crystal  symmetry  case  method  mean atomic volume [Å³ per atom]  measured
Cd$_2$Sc$_3$InO$_8$  R$\bar{3}$m  (0001) plane strained biaxially by -2.4%  DFT (PBEsol)  13  -
Rb$_2$KInBr$_4$  P2/m  -  r²SCAN+rVV10+SOC  38  -
rock-salt SnP  Fm-3m  -  HSE12s  21  -
Ga$_4$NP$_2$As  Cm  (001) plane strained biaxially by -1.2%  SevenNet-0 (machine-learned potential)  19  -
ordered Mg$_{0.5}$Zn$_{0.5}$Se  Pmc2$_1$  -  r²SCAN+D3(BJ)-ATM  24  -
NbCoPb  F$\bar{4}$3m  -  r2SCAN meta-GGA  18  -
NiPt  R-3m  -  r2SCAN meta-GGA  13  -
BaRhCoSb$_2$  I$\bar{4}$m2  -  r2SCAN meta-GGA  24  -
BaCu$_4$P$_2$  Cmmm  -  MACE-MPA-0 (machine-learned potential)  18  -
hexagonal GeO$_2$  -  (0001) plane strained biaxially by +1.5%  HSE06 hybrid DFT  14  unstrained GeO2 (P3121): volume 13.54 Å³/atom (298 K, diffraction)
LaSrMg$_4$  F$\bar{4}$3m  -  SCAN  30  -
Mg2Sc2Cu3Zn  P-4m2  -  r²SCAN+SOC  16  -